| Compound | Symmetry | System | Theory | Remark | Result | expt. |
|---|---|---|---|---|---|---|
| Ni2InBi | Pmn21 | (100) surface, 6.1 Å film | PBE | - | mean distance to the nearest neighbour 2.581 Å; distance between the film's outermost nuclei 4.616 Å; shortest distance between two atoms 2.484 Å | - |
| ordered W₀.₅Mo₀.₅SeS | P3m1, No. 156 | neutral Se vacancy (site 3 of 4), 36-atom host supercell | HSE06@PBE | - | calculated widest gap near the Fermi level 0.932 eV; calculated gap between filled and empty levels 0.932 eV | W0.5Mo0.5SeS (alloy, P63/mmc): optical gap = 1.74 eV (nanostructure, UV-Vis absorbance) |
| ordered In₀.₅Al₀.₅N | P3m1, No. 156 | (112̄0) surface plane, 10.0 Å thick film | HSE06 | - | ionization potential 6.0 eV | - |
| ordered Cd₀.₂Hg₀.₂Zn₀.₆S | R3m, No. 160 | (112̄0) surface plane, 5.9 Å thick film | PBEsol | - | surface energy 0.4 J/m2 | - |
| NaTl-type LiZn | Fd3̄m, No. 227 | (111) surface plane, 14.0 Å thick film | LDA | doubtful: it includes the strain energy of another functional's geometry | surface energy 1.6 J/m2 | - |
| alpha-Si3N4 | P31c | C substituting for N (site 2 of 4), 1 in 16 | r2SCAN | doubtful: the moment doesn't fit the electron count, so bands are partly filled on this k-mesh | net spin moment of the cell 0.501 μB; largest spin moment on one atom 0.210 μB | - |
| As₂Te₃ | C2/m, No. 12 | two-dimensional structure, N = 4 layers | PBE+D3(BJ) | doubtful | hole mass (harmonic mean over directions) 0.697 m_e | - |
| ordered Hf₀.₂₅Zr₀.₇₅SiS | I4mm, No. 107 | - | RPBE | - | volume 17 Å³/atom | - |
| SnSi₅C₆ | P3m1, No. 156 | - | HSE06 | - | calculated widest gap near the Fermi level 1.516 eV; calculated gap between filled and empty levels 1.516 eV | - |
| CdO | - | (101̄0) slab, ~12 Å thick, outermost Cd replaced by Ni | vdW-DF-C09 | - | work function 5.1 eV | - |
| Cd2MgZnCl8 | - | sheet | PBE | - | mean distance to the nearest neighbour 2.537 Å; height between the outermost atoms 2.870 Å; lattice constant a 7.503 Å; lattice constant b 13.08 Å; mean distance from Zn to its 6 nearest neighbours 2.514 Å; mean distance from Mg to its 6 nearest neighbours 2.545 Å | - |
| SnMoS₂Se₂ | P3m1, No. 156 | - | PBEsol | - | density of states within about 0.4 eV of the Fermi level 0.258 states/eV per atom | - |
| PbSnZnSe₃ | P3m1, No. 156 | neutral Zn vacancy, 24-atom host supercell, chemical potentials taken from the elemental phases | PET-OMAD-S (machine-learned potential) | doubtful: it includes the strain energy of another functional's geometry | formation energy 0.9 eV | - |
| Ba2CaWO6 | I4/m | - | PBEsol | - | lattice constant a 5.887 Å; lattice constant c 8.428 Å | a = 5.937, c = 8.402 Å (diffraction) |
| Ti₂C | R3̄m, No. 166 | - | PBE | - | formation energy -0.7 eV/atom | - |
| Hf4SnGeSi2O16 | P-4m2 | - | LDA | doubtful: it includes the strain energy of another functional's geometry | formation energy -3.1 eV/atom | - |
| antifluorite Na₂S | - | neutral interstitial S, 48-atom host supercell | PBE+D3(BJ) | - | calculated widest gap near the Fermi level 2.102 eV; calculated gap between filled and empty levels 2.102 eV | - |
| Ga5P4As | R3m | (11-20) surface, 5.9 Å film | MACE-MPA-0 (machine-learned potential) | - | surface energy 0.7 J/m2 | - |
| MgZn₂O₃ | Imm2, No. 44 | (010) surface plane, 9.7 Å thick film | HSE06@PBE | - | electron affinity 4.2 eV | - |
| hcp Cu | - | (0001) surface plane, 4.1 Å thick film | r2SCAN | - | work function 4.8 eV | Cu (phase not stated): work function = 4.59 eV (one particular crystal face) |
| Cs₂SnI₆ | Fm3̄m, No. 225 | - | MACE-MPA-0 (machine-learned potential) | - | bulk modulus 9 GPa | - |
| SrCo₂As₂ | I4/mmm, No. 139 | (101) surface plane, 11.1 Å thick film | PBEsol | - | magnetic moment 0.0 μB/atom | - |
| Ag₃PS₃ | R3c, No. 161 | - | PBEsol | - | electron effective mass 0.44 m_e | - |
| TaSi₃C₄ | P3m1, No. 156 | - | AM05 | - | density of states within about 0.4 eV of the Fermi level 0.283 states/eV per atom | - |
| ordered Sc₀.₆In₀.₄N | Immm, No. 71 | (010) surface plane, 9.1 Å thick film | MACE-MPA-0 (machine-learned potential) | - | surface energy 1.1 J/m2 | - |
| C15 KBi₂ | - | neutral Bi vacancy, Bi-rich environment, 24 atoms per supercell | LDA | doubtful: it includes the strain energy of another functional's geometry | formation energy 1.1 eV | - |
| zinc blende HfC | F4̄3m, No. 216 | (110) surface plane, 7.1 Å thick film | PBEsol | - | ionization potential 3.4 eV | - |
| chalcopyrite CdGeAs₂ | I4̄2d, No. 122 | (110) surface plane, 4.2 Å thick film | HSEsol | - | calculated smallest direct gap 1.531 eV | bulk CdGeAs2 (chalcopyrite, I-42d): band gap = 0.53 eV (298 K) |
| jacutingaite (Pt₂HgSe₃) | - | Au-on-Pt substitution (6-fold site), with 25% gold | PBE | - | density of states within about 0.4 eV of the Fermi level 0.284 states/eV per atom | - |
| orthorhombic FeTe₂ | - | (001) surface plane, 3.8 Å thick film | PBEsol | - | work function 4.5 eV | - |
| Mg₅ZnO₆ | Cmmm, No. 65 | (010) surface plane, 19.0 Å thick film | r2SCAN | - | mean distance to the nearest neighbour 2.093 Å; distance between the film's outermost nuclei 17.00 Å; shortest distance between two atoms 2.080 Å | - |
| NiAs2 | - | (111) film, about 10 Å thick, with Sb for the outermost As | PBE | - | density of states within about 0.2 eV of the Fermi level 0.642 states/eV per atom | - |